First-principles data

1. Fe3LaO9Sr2 [P-3m1], +1% equibiaxial strain in (0001): DFT (PBEsol) density of states within about 0.4 eV of the Fermi level 0.329 states/eV per atom, spin polarisation near the Fermi level -49.76 %, largest spin moment on one atom 2.721 μB, energy relative to the unstrained cell 2.176 meV/atom, mean in-plane stress, positive in tension 3.454 GPa [lab value: unstrained Fe3LaO9Sr2 (P-3c1): ordered moment 2.53 μB (for Fe, 5 K, neutron powder diffraction)]
2. TaNb2W5 [Fmmm]: DFT (r2SCAN) density of states within about 0.4 eV of the Fermi level 0.523 states/eV per atom